Simulation summary

r2SCAN predicts that cubic As₃Mn₄Ni₄Sn (P4̄3m, No. 215) has a site magnetic moment (max.) of 3.77 μ_B, a saturation magnetic polarisation J_s of 0.98 T, an absolute value of the spin polarization at E_F of 53 % and an energy of the lowest non-ferromagnetic order relative to the ferromagnetic state of 144 meV per magnetic atom.
r2SCAN+D4 predicts that monoclinic ClCuTe₂ (P2₁/c, No. 14) has a calculated monolayer E_g,dir − E_g of 0.22 eV, a single-layer E_vac − E_VBM (E_vac − E_F for a metal) of 5.21 eV, a vacuum potential step across an isolated monolayer of 0.00 eV, a calculated band gap increase from bulk to freestanding monolayer of 0.37 eV and a net magnetic moment per unit area of a freestanding monolayer of 0 μB per nm².
r2SCAN gives tetragonal CsP₂Rh₂ (I4/mmm, No. 139) a theoretical density of 5.96 g/cm^3, a cohesive energy per atom of 4.54 eV/atom and a density of states at the Fermi level of 0.27 per eV per atom.
r2SCAN+rVV10 predicts that orthorhombic ClO₄Rb (Pnma, No. 62) has a net magnetization of 0.0 μB per atom.
r2SCAN gives trigonal BHO₂ (P3₁, No. 144) a net magnetization of 0.0 μB per atom.
PBE predicts that hexagonal AlPt (P6₃/mmc, No. 194) has a theoretical density of 10.85 g/cm^3, an energy relative to competing phases of 137 meV atom⁻¹, a cohesive energy per atom of 5.38 eV/atom and a density of states at the Fermi level of 0.24 per eV per atom. As measured, AlPt (P213) has a density of 12.8 g/cm³ (X-ray).
PBE predicts that double perovskite Ca₂NiO₆W has a site magnetic moment (max.) of 1.53 μ_B, a saturation magnetic polarisation J_s of 0.00 T and an energy of the lowest non-ferromagnetic order relative to the ferromagnetic state of -35 meV per magnetic atom. In the lab, it shows an ordered moment of 1.94 μB (for Ni, at 10 K, by neutron diffraction, on a powder).
PBE predicts that rhombohedral CrI₄K (R3̄, No. 148) has a formation energy of -0.6 eV/atom.
r2SCAN gives monoclinic GeMgNa₂S₄ (Pc, No. 7) an average volume per atom of 24 Å³/atom.
optB86b-vdW gives RuBr2Cl6 (P-1) a theoretical density of 3.23 g/cm^3.
r2SCAN+U+rVV10 predicts that rhombohedral FeI₃ (R3̄, No. 148) has a theoretical density of 5.14 g/cm^3 and an energy relative to competing phases of 60 meV atom⁻¹.
r2SCAN+U gives Li2NiFe2O5 (C2/m) an E_AFM − E_FM at the same geometry of -44.0 meV per magnetic atom, a change in E_AFM − E_FM per 1% volume expansion of 1.18 meV per magnetic atom, a relative volume excess of the ferromagnetic state over the antiparallel spin state of 0.42 % and a ratio of magnetic moment magnitudes, parallel to antiparallel spin order of 1.01.
RPBE predicts that tetragonal BLiO₂ (compare: mixture) has a V_RPBE of 7.53 Å³/atom and an energy of formation E_f at the RPBE level of -2.218 eV/atom. When BLiO2 (P21/c) is measured, the volume is 9.26 Å³/atom (diffraction) and the formation enthalpy is -1032.2 kJ/mol (298.15 K).
r2SCAN predicts that monoclinic O₆SrV₂ (C2/m, No. 12) has a shear elastic modulus of 22 GPa and an elastic modulus (E) of 53 GPa.
r2SCAN+rVV10 predicts that HP-KB3O5 (C2/c) has a bulk modulus B of 70 GPa.
r2SCAN gives tetragonal Ba₂CaNi₂O₈Tl₂ (I4/mmm, No. 139) a theoretical density of 7.40 g/cm^3, an energy relative to competing phases of 116 meV atom⁻¹, a cohesive energy per atom of 4.58 eV/atom and a density of states at the Fermi level of 0.18 per eV per atom.
r2SCAN+U predicts that monoclinic FeH₂MnO₄ (Cc, No. 9) has a theoretical density of 4.36 g/cm^3 and an energy relative to competing phases of 20 meV atom⁻¹.
HSEsol predicts that NaZnSb (P4/nmm) has a calculated band gap of 0.0 eV.
HSE06 predicts that tetragonal BaBeO₂ (I4̄2d, No. 122) has a calculated E_g (direct) of 5.53 eV and a theoretical density of 5.92 g/cm^3.
r2SCAN predicts that monoclinic NiRh₂Se₄ (C2/m, No. 12) has a ratio of Se(p) PDOS to total DOS at E_F of 48 %.
r2SCAN gives monoclinic C₂Mo₂V (Cm, No. 8) a shear elastic modulus of 163 GPa and an elastic modulus (E) of 405 GPa.
r2SCAN+U+rVV10 predicts that monoclinic GaH₃O₃ (Cc, No. 9) has a net magnetization of 0.0 μB per atom.
r2SCAN gives orthorhombic O₆TeWZn (I222, No. 23) an average volume per atom of 15 Å³/atom.
PBE predicts that hexagonal N₃O₆Ti₇ (P6̄, No. 174) (non-spin-polarized) has a formation energy of -2.2 eV/atom.